Computed values

GGA-PBEsol gives CdInPSe in R3m a bulk modulus K of 59 GPa.
HISS predicts that Ca2PtNiGe2 in P-4m2 has a bulk modulus K of 66 GPa.
r²SCAN gives MoWCo6 in Cmmm (remark: doubtful) a bulk modulus K of 267 GPa.
GGA-PBEsol predicts that Li6OTe2 in P-3m1 has a bulk modulus K of 36 GPa.
PET-OMAD-S (machine-learned potential) predicts that Mg2PtAg in P4/mmm has a bulk modulus K of 87 GPa.
SevenNet-0 (machine-learned potential) predicts that Ag4CuGaAs in P4/mmm (remark: doubtful: it relaxed to a cell whose proportions differ from the given one's by over 8%) has a bulk modulus K of 79 GPa.
GGA-PBEsol gives In3Ga2As2Sb3 in R3m a bulk modulus K of 50 GPa.
MACE-MPA-0 (machine-learned potential) predicts that MgIrAgAl in F-43m has a bulk modulus K of 128 GPa.
GGA-PBEsol gives CdSnS3 in Pnma a bulk modulus K of 71 GPa.
GGA-PBEsol predicts that Al2AsPSe6Te2 in P1 has a bulk modulus K of 23 GPa.
rVV10 gives SiGe2P3 in P-1 a bulk modulus K of 41 GPa.
GGA-PBEsol predicts that GaAlSb2 in P2/m has a bulk modulus K of 50 GPa.
MACE-MPA-0 (machine-learned potential) predicts that ScGa2AlN4 in P2/m has a bulk modulus K of 213 GPa.
GGA-PBEsol gives IrPTe in Pmn21 a bulk modulus K of 164 GPa.
r²SCAN predicts that tetragonal perovskite SnTiO3 has a bulk modulus K of 77 GPa. When SnTiO3 (R-3) is measured, the bulk modulus is 23 GPa (synchrotron powder diffraction in a diamond anvil cell to 19 GPa).
PET-MAD-S 1.6 (machine-learned potential) predicts that ScIn2AlN4 in Amm2 has a bulk modulus K of 149 GPa.
GGA-PBEsol gives Ta3NbAs4P4 in P1 a bulk modulus K of 156 GPa.
HSE predicts that Na3LiSr2Se4 in Cm has a bulk modulus K of 31 GPa.
MACE-MPA-0 (machine-learned potential) gives Mo3Cu in Pm-3n a bulk modulus K of 290 GPa.
PET-OMAD-S+D3(BJ) (machine-learned potential) gives CaYAgTe3 in Cmcm a bulk modulus K of 47 GPa.
GGA-PBEsol predicts that Na3As-type Li3P has a bulk modulus K of 42 GPa. When Li3P (P63/mmc) is measured, the bulk modulus is 30 GPa (hexagonal Na3As-type, powder, 300 K, XRD pressure-volume data).
MACE-MPA-0 (machine-learned potential) gives ZrZn6 in Fm-3m a bulk modulus K of 77 GPa.
GGA-PBEsol gives Ba3SrGa4Si4 in P-6m2 a bulk modulus K of 55 GPa.
PET-OMat-S (machine-learned potential) predicts that HfVC in Fmmm has a bulk modulus K of 207 GPa.
DFT-LDA gives Be2TeSe in Cmmm a bulk modulus K of 66 GPa.
HSE gives Hf2SiGe in Pmn21 a bulk modulus K of 149 GPa.
MACE-MPA-0 (machine-learned potential) predicts that Zr2Nb2CO3 in Cmmm (remark: doubtful: it relaxed to a cell whose proportions differ from the given one's by over 8%) has a bulk modulus K of 209 GPa.
r²SCAN predicts that Ge5Si in P21 has a bulk modulus K of 67 GPa.
GGA-PBEsol predicts that Ta5Fe in P4/mmm has a bulk modulus K of 216 GPa.
GGA-PBEsol gives Pb2ZnS3 in C2/m a bulk modulus K of 48 GPa.
PET-OMat-S (machine-learned potential) predicts that Ti3Cu3SiGe2 in P-62m has a bulk modulus K of 132 GPa.
GGA-PBEsol predicts that HfTiCN in P2/m has a bulk modulus K of 269 GPa.